{"formula": "HgZn15Ga2Al2S16Cl12", "sg": "P2, monoclinic", "xc": "r2SCAN+rVV10", "E_f [eV/atom]": -1.14}
{"formula": "BiPtI", "sg": "P4/nmm", "xc": "r2SCAN+rVV10", "calculated band-gap energy [eV]": 0.00}
{"formula": "NiTi(PO4)2", "sg": "C2/m", "xc": "r²SCAN", "mean atomic volume [Å^3/atom]": 10.7}
{"formula": "Na3YBr6", "sg": "P21/c, monoclinic", "xc": "r²SCAN", "magnetization M [Bohr magnetons per atom]": 0.00}
{"formula": "Ti(IO3)4", "sg": "P-1", "xc": "r2SCAN+rVV10, without spin-orbit coupling, over all directions", "electron effective mass [m0]": 0.87}
{"formula": "Os2TaSi", "sg": "Fm-3m, cubic", "xc": "r²SCAN", "density [g/cm³]": 16.92, "formation energy with respect to competing phases [meV atom⁻¹]": 271, "energy of cohesion [eV/atom]": 7.40, "N(E_F) [per eV per atom]": 0.92}
{"formula": "ZnBeS2", "sg": "Pna21, orthorhombic", "xc": "DD-RSH-CAM with spin-orbit coupling", "calculated band-gap energy [eV]": 5.29}
{"formula": "K2Sr14Ge3Te9", "sg": "P1, triclinic", "xc": "r2SCAN+rVV10", "density [g/cm³]": 4.60, "formation energy with respect to competing phases [meV atom⁻¹]": 50, "energy of cohesion [eV/atom]": 3.74}
{"formula": "datolite-type GdGeBO5", "xc": "r2SCAN+U, at the ground state's structure", "Ce(III) 5d level depth below E_C (est.) [eV]": 0.25}
{"formula": "CaSnTe2", "sg": "R-3m, rhombohedral", "xc": "r2SCAN+rVV10", "magnetization M [Bohr magnetons per atom]": 0.00}
{"formula": "CsCuMoS4", "sg": "I-4, tetragonal", "case": "(310) surface plane", "xc": "r²SCAN", "remark": "may be polar", "surface energy γ [J/m²]": 0.20}
{"formula": "Be2Sn3Se3S3Cl4", "sg": "P2/m, monoclinic", "xc": "G₀W₀@r2SCAN (with r2SCAN's spin-orbit coupling added)", "calculated spin-orbit-corrected G0W0 minimum direct gap [eV]": 2.18, "calculated difference between the direct and fundamental band gaps (G0W0+SOC) [eV]": 0.31}
{"formula": "Ti3ReAl2", "sg": "P-3m1", "xc": "r²SCAN", "remark": "the magnetic order is undecided", "highest magnetic moment on any atom [Bohr magnetons]": 0.21, "saturation magnetization [T]": 0.00, "magnitude of the spin polarisation of the Fermi-level density of states [%]": 0.00, "lowest energy among non-FM spin configurations, referenced to FM [meV per magnetic atom]": -2}
{"formula": "BaAcSiO3N", "sg": "Pnma", "case": "(101) surface", "xc": "PET-MAD, on structures that it relaxed and DFT didn't", "remark": "on (101), next to Ac, Ba and N", "machine-learned force field (MLFF) energy of side-by-side H2 dissociation products at MLFF-optimized geometries [eV]": -1.26}
{"formula": "Li8Ti12B32Br", "sg": "R-3m, rhombohedral", "xc": "r²SCAN", "bulk modulus B [GPa]": 97}
{"formula": "Hf2ZrPbB5", "sg": "P-6m2, hexagonal", "xc": "r²SCAN", "weighted surface energy γ̄ (Wulff shape) [J/m²]": 0.62, "area fraction of the dominant facet family in the Wulff shape [%]": 83, "Wulff shape flatness": 10.28, "elongation of the Wulff polyhedron": 1}
{"formula": "Ra2GeO4", "sg": "Cmce, orthorhombic", "xc": "HSE", "calculated band-gap energy [eV]": 4.83}
{"formula": "GaSi23", "sg": "Pm-3n, cubic", "case": "(111) surface plane", "xc": "r²SCAN", "surface energy γ [J/m²]": 1.05}
{"formula": "AlRuO4", "sg": "Cmmm, orthorhombic", "xc": "HSE", "calculated band-gap energy [eV]": 0.60}
{"formula": "pyrite-type ReN2", "xc": "r²SCAN", "E_f [eV/atom]": 0.59}
{"formula": "Na3NbO4", "sg": "P4122, tetragonal", "experiment": "Na3NbO4 (C2/m): volume 12.16 Å³/atom (20 K, diffraction)", "xc": "r²SCAN", "mean atomic volume [Å^3/atom]": 12.0}
{"formula": "Y2CoSe", "sg": "Cmcm, orthorhombic", "xc": "r²SCAN", "remark": "another defect is cheaper", "formation energy of the most stable exchange antisite pair [eV]": 4.05}
{"formula": "Pb3Ir4O14", "sg": "R-3m, rhombohedral", "xc": "r²SCAN", "mean atomic volume [Å^3/atom]": 12.4}
{"formula": "GdIn13Se21", "sg": "R3, rhombohedral", "xc": "r2SCAN+rVV10", "remark": "the magnetic order is undecided", "magnetization M [Bohr magnetons per atom]": 0.20}